Simulation summary

r²SCAN+rVV10 predicts that CdGaCl5 in C2/c has a mean atomic volume of 27.3 Å³/atom.
r2SCAN gives Na$_{2}$PbF$_{4}$ in Fd$\bar{3}$m a mean atomic volume of 16.1 Å³/atom.
r2SCAN predicts that Hf$_{6}$Fe$_{16}$Si$_{7}$ in Fm$\bar{3}$m has a mean atomic volume of 13.3 Å³/atom.
r2SCAN predicts that AgSc(SeO$_{4}$)$_{2}$ in R$\bar{3}$ has a mean atomic volume of 13.3 Å³/atom.
r2SCAN predicts that Hf$_{4}$Zr$_{3}$Ti in Pmm2 has a mean atomic volume of 21.9 Å³/atom.
r2SCAN predicts that Eu$_{3}$(BO$_{3}$)$_{2}$ in C2/c has a mean atomic volume of 13.5 Å³/atom. When Eu3(BO3)2 (R-3c) is measured, the volume is 13.54 Å³/atom (diffraction).
r²SCAN+rVV10 gives Cs$_{2}$HgSn$_{3}$Br$_{8}$ in R3m a mean atomic volume of 41.8 Å³/atom.
r2SCAN gives Ba$_{2}$Pt$_{5}$Ag$_{5}$ in Pmmm a mean atomic volume of 20.5 Å³/atom.